Calculated properties

AuCu3-type lanthanum tristannide / PBE / polycrystalline longitudinal sound velocity: 3.509 km s⁻¹ / S-wave velocity of the polycrystalline material: 1.924 km s⁻¹ / Debye characteristic temperature from elastic data: 210.3 K; vs lab value: Debye temperature = 205 K (calorimetric, experimental value quoted from Bucher et al.)
Al6P2SbAs3 (Cm) / PET-OMAD-S (machine-learned potential) / polycrystalline longitudinal sound velocity: 5.801 km s⁻¹ / S-wave velocity of the polycrystalline material: 3.210 km s⁻¹ / Debye characteristic temperature from elastic data: 374.7 K
Ca3MgSe4 (Pm-3m) / LDA / polycrystalline longitudinal sound velocity: 5.114 km s⁻¹ / S-wave velocity of the polycrystalline material: 3.015 km s⁻¹ / Debye characteristic temperature from elastic data: 347.5 K
B1 indium(III) nitride / r2SCAN / polycrystalline longitudinal sound velocity: 6.245 km s⁻¹ / S-wave velocity of the polycrystalline material: 3.571 km s⁻¹ / Debye characteristic temperature from elastic data: 507.5 K; vs lab value: InN (P63mc): Debye temperature = 660 K (calorimetric, fit over narrow temperature range, heat capacity Debye fit)
indium(III) arsenide / PBE (remark: doubtful: the k-mesh, or the interpolation on it, may be too coarse) / polycrystalline longitudinal sound velocity: 3.778 km s⁻¹ / S-wave velocity of the polycrystalline material: 1.952 km s⁻¹ / Debye characteristic temperature from elastic data: 209.5 K; vs lab value: longitudinal speed of sound = 4.35 km/s, transverse speed of sound = 2.35 km/s, Debye temperature = 249 K (sphalerite, 0 K)
In2Ga2PSbAs2 (C2) / PET-MAD-S 1.6+D3(BJ) (machine-learned potential) / polycrystalline longitudinal sound velocity: 4.360 km s⁻¹ / S-wave velocity of the polycrystalline material: 2.453 km s⁻¹ / Debye characteristic temperature from elastic data: 275.1 K
gallium(III) arsenide / MACE-MPA-0 (machine-learned potential) / polycrystalline longitudinal sound velocity: 4.629 km s⁻¹ / S-wave velocity of the polycrystalline material: 2.556 km s⁻¹ / Debye characteristic temperature from elastic data: 295.5 K; vs lab value: longitudinal speed of sound = 5.2 km/s (293 K), transverse speed of sound = 3.35 km/s (300 K), Debye temperature = 344 K (cubic)
PbSbAsO6 (P312) / PBE / polycrystalline longitudinal sound velocity: 5.066 km s⁻¹ / S-wave velocity of the polycrystalline material: 2.707 km s⁻¹ / Debye characteristic temperature from elastic data: 371.4 K
coloradoite (mercuric telluride) / PET-MAD-S 1.6 (machine-learned potential) / polycrystalline longitudinal sound velocity: 2.549 km s⁻¹ / S-wave velocity of the polycrystalline material: 1.078 km s⁻¹ / Debye characteristic temperature from elastic data: 110.3 K; vs lab value: longitudinal speed of sound = 2.76 km/s (298 K), Debye temperature = 141.5 K
InGaAl2Sb3As (Pm) / PET-OMat-S (machine-learned potential) / polycrystalline longitudinal sound velocity: 4.206 km s⁻¹ / S-wave velocity of the polycrystalline material: 2.382 km s⁻¹ / Debye characteristic temperature from elastic data: 253.8 K
normal spinel magnesium orthostannate (Fd-3m) / r2SCAN / polycrystalline longitudinal sound velocity: 7.275 km s⁻¹ / S-wave velocity of the polycrystalline material: 3.883 km s⁻¹ / Debye characteristic temperature from elastic data: 577.2 K; vs lab value: longitudinal speed of sound = 6.83 km/s (spinel, polycrystal), transverse speed of sound = 3.91 km/s (spinel, polycrystal)
In2Ga2Al2Sb5As (Pm) / PET-OMat-S+D3(BJ) (machine-learned potential) / polycrystalline longitudinal sound velocity: 4.010 km s⁻¹ / S-wave velocity of the polycrystalline material: 2.211 km s⁻¹ / Debye characteristic temperature from elastic data: 236.5 K
Ga4Sb2AsP (P-42m) / PET-OMat-S (machine-learned potential) / polycrystalline longitudinal sound velocity: 4.438 km s⁻¹ / S-wave velocity of the polycrystalline material: 2.616 km s⁻¹ / Debye characteristic temperature from elastic data: 291.1 K
zinc-blende Si0.5Ge0.5 / GFN1-xTB (tight binding) / polycrystalline longitudinal sound velocity: 5.971 km s⁻¹ / S-wave velocity of the polycrystalline material: 3.299 km s⁻¹ / Debye characteristic temperature from elastic data: 384.1 K
InGa3SbP3 (R3m) / GFN1-xTB (tight binding) / polycrystalline longitudinal sound velocity: 4.840 km s⁻¹ / S-wave velocity of the polycrystalline material: 2.494 km s⁻¹ / Debye characteristic temperature from elastic data: 286.6 K
NaCl-type tin(II) sulfide / PBEsol / polycrystalline longitudinal sound velocity: 4.477 km s⁻¹ / S-wave velocity of the polycrystalline material: 2.465 km s⁻¹ / Debye characteristic temperature from elastic data: 285.6 K; vs lab value: SnS (Pnma): longitudinal speed of sound = 3715 m/s (ultrasonic pulse echo), transverse speed of sound = 1.701 km/s (ultrasonic pulse echo); SnS (phase not stated): Debye temperature = 270 K (80 K)
B1 lead(II) telluride / PBE / polycrystalline longitudinal sound velocity: 2.998 km s⁻¹ / S-wave velocity of the polycrystalline material: 1.752 km s⁻¹ / Debye characteristic temperature from elastic data: 176.1 K; vs lab value: longitudinal speed of sound = 2900 m/s (NaCl type), transverse speed of sound = 1610 m/s (rock-salt, ultrasonic), Debye temperature = 130 K (calorimetric)
silicon / PBE / polycrystalline longitudinal sound velocity: 8.753 km s⁻¹ / S-wave velocity of the polycrystalline material: 5.348 km s⁻¹ / Debye characteristic temperature from elastic data: 643.5 K; vs lab value: longitudinal speed of sound = 9.04 km/s, transverse speed of sound = 5.84 km/s, Debye temperature = 625 K (diamond, mean value)
InGa2Al3P3As3 (Cm) / GFN1-xTB (tight binding) / polycrystalline longitudinal sound velocity: 5.010 km s⁻¹ / S-wave velocity of the polycrystalline material: 2.674 km s⁻¹ / Debye characteristic temperature from elastic data: 314.7 K
Li4Zn3CdAs4 (P-43m) / PBE+D3(BJ)+U / polycrystalline longitudinal sound velocity: 4.782 km s⁻¹ / S-wave velocity of the polycrystalline material: 2.872 km s⁻¹ / Debye characteristic temperature from elastic data: 365.7 K
In3Al3SbP2As3 (P31m) / SevenNet-0 (machine-learned potential) / polycrystalline longitudinal sound velocity: 4.488 km s⁻¹ / S-wave velocity of the polycrystalline material: 2.270 km s⁻¹ / Debye characteristic temperature from elastic data: 254.8 K
C (Fd-3m) / PBE / polycrystalline longitudinal sound velocity: 17.98 km s⁻¹ / S-wave velocity of the polycrystalline material: 12.24 km s⁻¹ / Debye characteristic temperature from elastic data: 2222 K; vs lab value: longitudinal speed of sound = 18000 m/s (diamond, average value), transverse speed of sound = 12.3 km/s (diamond, derived from measured elastic constants), Debye temperature = 2230 K (diamond, low-temperature value)
TaV2B6 (R-3m) / PBE / polycrystalline longitudinal sound velocity: 8.731 km s⁻¹ / S-wave velocity of the polycrystalline material: 5.390 km s⁻¹ / Debye characteristic temperature from elastic data: 871.3 K
Ge2SnSi3N8 (C2) / SevenNet-l3i5 (machine-learned potential) / polycrystalline longitudinal sound velocity: 8.288 km s⁻¹ / S-wave velocity of the polycrystalline material: 4.448 km s⁻¹ / Debye characteristic temperature from elastic data: 658.5 K
half-Heusler LiCdAs (F-43m) / rev-vdW-DF2 (remark: doubtful) / polycrystalline longitudinal sound velocity: 3.987 km s⁻¹ / S-wave velocity of the polycrystalline material: 2.245 km s⁻¹ / Debye characteristic temperature from elastic data: 268.1 K
Ga4Al2P3Sb2As (Cm) / MACE-MPA-0 (machine-learned potential) / polycrystalline longitudinal sound velocity: 5.236 km s⁻¹ / S-wave velocity of the polycrystalline material: 2.879 km s⁻¹ / Debye characteristic temperature from elastic data: 330.7 K
NaLi3Al4O8 (C2) / PBEsol / polycrystalline longitudinal sound velocity: 7.590 km s⁻¹ / S-wave velocity of the polycrystalline material: 4.156 km s⁻¹ / Debye characteristic temperature from elastic data: 619.0 K
InGa3Sb4 (P-43m) / PET-OMAD-S (machine-learned potential) / polycrystalline longitudinal sound velocity: 3.805 km s⁻¹ / S-wave velocity of the polycrystalline material: 2.116 km s⁻¹ / Debye characteristic temperature from elastic data: 225.8 K
In6Al2SbAs7 (Amm2) / MACE-MPA-0 (machine-learned potential) / polycrystalline longitudinal sound velocity: 4.093 km s⁻¹ / S-wave velocity of the polycrystalline material: 2.117 km s⁻¹ / Debye characteristic temperature from elastic data: 230.4 K
aluminum antimonide / PBE / polycrystalline longitudinal sound velocity: 4.679 km s⁻¹ / S-wave velocity of the polycrystalline material: 2.703 km s⁻¹ / Debye characteristic temperature from elastic data: 286.5 K; vs lab value: longitudinal speed of sound = 4.91 km/s, transverse speed of sound = 2.84 km/s, Debye temperature = 295 K (sphalerite, 300 K)
zinc-blende cadmium sulphide / PET-OMAD-S (machine-learned potential) / polycrystalline longitudinal sound velocity: 4.114 km s⁻¹ / S-wave velocity of the polycrystalline material: 1.846 km s⁻¹ / Debye characteristic temperature from elastic data: 212.7 K; vs lab value: CdS (P63mc): longitudinal speed of sound = 4.5 km/s (single crystal, 300 K, piezoelectrically active mode), transverse speed of sound = 1.8 km/s (300 K), Debye temperature = 215 K (from elastic constants, low-temperature limit, T = 0)
Na4Mg4Sb3P (Cm) / PBEsol / polycrystalline longitudinal sound velocity: 3.711 km s⁻¹ / S-wave velocity of the polycrystalline material: 2.148 km s⁻¹ / Debye characteristic temperature from elastic data: 229.1 K